Within HSE06, a substitutional palladium impurity at the nickel site in intermetallic YNi4Zn8 [C2/m, No. 12] (substituted fraction x = 1/8) is found to have a substitution energy of -0.80 eV.

Within HSE06, intermetallic Cr2Co2NiPt3 [Fmmm, No. 69] (remark: doubtful: the cell isn't fully relaxed) is found to have a volume per atom of 14.1 Å^3/atom.

Within HSE06, neutral magnesium on the indium site (8-fold site) in intermetallic Mg2RhIn3 [Pmma, No. 51] (24-atom simulation cell) is found to have a DOS near E_F (about ±0.4 eV) of 0.314 states/eV per atom.

Se substituting for N (site 1 of 2) in Mg3N2 [Ia-3] (1 in 16) was studied in PBEsol (remark: doubtful), where its substitution energy equals 1.56 eV.

When CsAuO (I4/mmm) is measured, the volume is 26.54 Å³/atom (diffraction). CsAuO [I4/mmm] was studied in r2SCAN, where its volume per atom equals 27.0 Å^3/atom.

A neutral Cu vacancy in MgSc4Ir2Cu [R-3m] (32-atom cell) was studied in r2SCAN, where its DOS near E_F (about ±0.4 eV) equals 0.644 states/eV per atom.

Within r2SCAN, Ca4Po3Te [Pm-3m] is found to have an enthalpy of formation of -1.71 eV per atom.

Experimentally, bulk CoFe (phase not stated) has a band gap of 0 eV (metallic, no gap). Within HSE12s, intermetallic CoFe (1 1 0) [Pm-3m, No. 221] (film 7.9 angstroms in thickness) is found to have a theoretical electronic band gap of 0.00 eV.

Experiment gives InTe (Fm-3m) a volume of 29.22 Å³/atom (diffraction). tetragonal InTe [I4/mcm, No. 140] was studied in rSCAN, where its volume per atom equals 33.4 Å^3/atom.

A substitutional selenium impurity at the sulfur site in Sc2S (scandium sulfide) [P6_3mc, No. 186] (substituted fraction x = 1/8) was studied in r2SCAN, where its substitution energy equals 0.85 eV.

BaPb2F5I (1 0 0) [P4/nmm, No. 129] (film 9.0 angstroms in thickness) was studied in PET-OMat-S+D3(BJ) (machine-learned potential), where its surface energy per unit area equals 0.59 J/m².

Mn2FePtNiPd7 [Cm] was studied in PET-OMat-S (machine-learned potential), where its bulk modulus B equals 152 GPa.

AgNO3 (0 0 1) [P2_12_12, No. 18] (film 20.4 angstroms in thickness) was studied in HSEsol, where its theoretical electronic band gap equals 3.84 eV.

Within rev-vdW-DF2, a neutral H interstitial in AuCu7Sn8 [P2/m] (32-atom cell, from the pure elements) (remark: doubtful: it includes the strain energy of another functional's geometry) is found to have a ΔE_f of 1.01 eV.

Within PBEsol, the (010) surface of MnRh6Al5 [Cmmm] (18.9 Å film) is found to have a DOS near E_F (about ±0.2 eV) of 0.350 states/eV per atom, a spin polarisation in the vicinity of the Fermi level of 18.61 % and a largest local magnetic moment (spin contribution) of 3.658 μB.

Within r2SCAN, B2PSb (11-20) [R3m, No. 160] (film 5.2 angstroms in thickness) is found to have a surface energy per unit area of 1.26 J/m².